## Mg3HgO4 (space group P2/m)
PBE results
bulk modulus: 135 GPa

## cubic MnSe (manganese monoselenide) (space group #225)
PBE results
remark: not the ground state
bulk modulus: 53 GPa

## InB4N5 (space group R3m)
MACE-MPA-0 (machine-learned potential) results
remark: doubtful: it relaxed to a cell whose proportions differ from the given one's by over 8%
bulk modulus: 267 GPa

## SnGeS2 (space group P4/mmm)
PET-OMAD-S (machine-learned potential) results
bulk modulus: 68 GPa

## hexagonal hafnium diboride
PBEsol results
bulk modulus: 262 GPa
experimental value: bulk modulus 222 GPa

## NbHfO4 (space group Cmmm)
PBE results
bulk modulus: 216 GPa

## hexagonal SnSi<sub>2</sub>C<sub>3</sub> (space group #186)
PBEsol results
bulk modulus: 184 GPa

## rhombohedral ZnGeAs<sub>2</sub> (zinc germanium diarsenide) (space group #160)
LDA results
bulk modulus: 70 GPa

## trigonal C<sub>5</sub>Si (space group #164)
PBEsol results
bulk modulus: 320 GPa

## anatase iridium(IV) oxide (space group #141)
MACE-MPA-0 (machine-learned potential) results
bulk modulus: 171 GPa

## monoclinic In<sub>2</sub>Al<sub>2</sub>As<sub>3</sub>Bi (space group #6)
PET-MAD-S 1.6 (machine-learned potential) results
bulk modulus: 55 GPa

## zinc blende aluminum monophosphide (space group #216)
PBE results
bulk modulus: 81 GPa
experimental value: bulk modulus 95 GPa

## cubic vanadium(III) nitride
LDA results
bulk modulus: 364 GPa
experimental value: VN (Fm-3m): bulk modulus 267.7 GPa (film, from elastic constants measured by line-focus acoustic microscopy)

## tetragonal Al<sub>2</sub>PN (space group #115)
PET-OMAD-S (machine-learned potential) results
bulk modulus: 123 GPa

## YNbSi2 (space group Pmc21)
PET-OMAD-S (machine-learned potential) results
bulk modulus: 126 GPa

## rhombohedral CoPtNi<sub>2</sub> (space group #160)
EAM (force field) results
bulk modulus: 180 GPa

## monoclinic InGa<sub>5</sub>P<sub>3</sub>Sb<sub>3</sub> (space group #8)
PET-OMat-S (machine-learned potential) results
bulk modulus: 53 GPa

## SiGe (space group I212121)
PBEsol results
bulk modulus: 81 GPa

## rhombohedral BiRuO<sub>3</sub> (space group #161)
PBEsol results
bulk modulus: 187 GPa

## BaSrZr2O6 (space group Pmm2)
SevenNet-0 (machine-learned potential) results
bulk modulus: 144 GPa

## 2H-tungsten(IV) sulfide (space group #194)
optB86b-vdW results
bulk modulus: 59 GPa
experimental value: bulk modulus 61 GPa

## cubic CuGeAs (space group #216)
PBE results
bulk modulus: 82 GPa

## trigonal MgSnN<sub>2</sub> (magnesium tin nitride) (space group #156)
PBEsol results
bulk modulus: 123 GPa

## monoclinic Na<sub>8</sub>GaNbO<sub>8</sub> (space group #12)
SevenNet-l3i5 (machine-learned potential) results
bulk modulus: 41 GPa

## rhombohedral GaBPAs (space group #160)
PBEsol results
bulk modulus: 100 GPa

## rhombohedral Hf<sub>2</sub>ZrTi<sub>2</sub>N<sub>5</sub> (space group #166)
MACE-MPA-0 (machine-learned potential) results
bulk modulus: 260 GPa

## BaCaHf2O6 (space group Pmm2)
r2SCAN results
bulk modulus: 158 GPa

## WO3 (space group Pm-3m)
PET-OMAD-S (machine-learned potential) results
bulk modulus: 234 GPa
experimental value: WO3 (P21/c): bulk modulus 27 GPa

## InAlP2 (space group P3m1)
PBEsol results
bulk modulus: 76 GPa

## trigonal Fe<sub>8</sub>CoNi<sub>3</sub> (space group #164)
EAM (force field) results
bulk modulus: 135 GPa

## orthorhombic SrCaO<sub>2</sub> (space group #62)
MACE-MPA-0 (machine-learned potential) results
bulk modulus: 84 GPa

## tetragonal CdHgTe<sub>2</sub> (space group #115)
PBEsol results
bulk modulus: 42 GPa